DFT results

Measurements on HfSiO4 (amorphous) find a band gap of 6.0 eV. Calculations on hafnium(IV) silicate (C2) with GGA-PBE yield a calculated energy gap of 4.75 eV. Experiment gives LaNbO4 (C2/c) an optical gap of 4.35 eV (from a fit that allows for excitons, at an unstated temperature, by diffuse reflectance, on a powder). Calculations on lanthanum orthoniobate (P-4m2) with HSE yield a calculated energy gap of 2.80 eV. With LDA, we obtain for Nb2W2S7Se (P3m1) (+3% uniaxial strain along [1-100]) a calculated energy gap of 0.00 eV. With HSE06@PBE, we obtain for ZrSnS<sub>3</sub>Se (P3m1) (+1.5% strain applied along the [1-100] axis) a calculated energy gap of 1.18 eV. Calculations on V<sub>2</sub>Co<sub>3</sub>Cu<sub>3</sub> (C2/m) (-4.5% strain applied along the [001] axis) with LDA yield a calculated energy gap of 0.00 eV. With r²SCAN, we obtain for GeGaSbTe4 (R3m) a calculated energy gap of 0.00 eV. With HSEsol, we obtain for KMgNiO<sub>6</sub>I (P312) ((0001) plane strained biaxially by +3.6%) a calculated energy gap of 3.77 eV. Calculations on a sheet of Pb2SSe (+1% uniaxial strain along a shortest lattice vector) with GGA-PBEsol yield a calculated energy gap of 1.16 eV. Calculations on MgCdGeSiO<sub>6</sub> (R3) ((0001) plane strained biaxially by -3%) with PBE0@PBE yield a calculated energy gap of 5.98 eV. With GGA-PBEsol, we obtain for Mg2Pb (Fm-3m) (at 6 GPa) a calculated energy gap of 0.00 eV. In the lab, GaAlO3 (alloy, R-3c) shows a band gap of 6.45 eV (film, XPS energy-loss onset). With GGA-PBE, we obtain for GaAlO3 (Pmn21) a calculated energy gap of 2.32 eV. Experiment gives SnO2 (P42/mnm) a band gap of 3.7 eV (rutile, 0 K). With HSE, we obtain for rutile tin(IV) oxide (P4<sub>2</sub>/mnm) a calculated energy gap of 2.34 eV. Calculations on ordered NiSi<sub>0.25</sub>Ge<sub>0.75</sub> (Pm) ((100) plane strained biaxially by -2.4%) with SCAN yield a calculated energy gap of 0.00 eV. With GW (G0W0@PBEsol), we obtain for ZrRuN<sub>2</sub> (R-3m) (-1.5% strain applied along the [11-20] axis) a calculated energy gap of 0.79 eV. With PBE0@PBE, we obtain for ordered Ge<sub>0.5</sub>Sn<sub>2.5</sub>N<sub>4</sub> (Pm) a calculated energy gap of 1.82 eV. Experimentally, CsCuCl3 (hexagonal, P6122) has an optical gap of 2.2 eV (film, 298 K, direct, UV-Vis Tauc plot). With BLYP+D3, we obtain for CsCuCl3 (C2221) (+1% biaxial strain in the (001) plane, other dimensions held) a calculated energy gap of 0.26 eV. With HSEsol, we obtain for silver orthovanadate (I-42m) a calculated energy gap of 1.90 eV. Experimentally, CuBr (F-43m) has a band gap of 2.94 eV (cubic, 293 K). Calculations on γ-copper monobromide with rSCAN yield a calculated energy gap of 0.85 eV. With HSE06@PBE, we obtain for ordered MgSe<sub>0.25</sub>Te<sub>0.75</sub> (P3m1) ((0001) plane strained biaxially by +1%) a calculated energy gap of 2.72 eV. With GGA-PBE, we obtain for AuFeSe<sub>2</sub> (R3m) a calculated energy gap of 0.00 eV. Calculations on MoGeSi (P4mm) with GGA-PBE yield a calculated energy gap of 0.00 eV. Calculations on ordered Sn<sub>0.25</sub>Si<sub>0.75</sub> (P-4m2) with HSE06@PBE yield a calculated energy gap of 0.68 eV. With HSE06@PBE, we obtain for Na4H3F (Pm-3m) a calculated energy gap of 4.94 eV. As measured, unstrained Ta2O5 (phase not stated) has a band gap of 4.2 eV (300 K). With HSE06@PBE, we obtain for ditantalum pentoxide (Cmmm) ((001) plane strained biaxially by -2.4%) a calculated energy gap of 3.99 eV.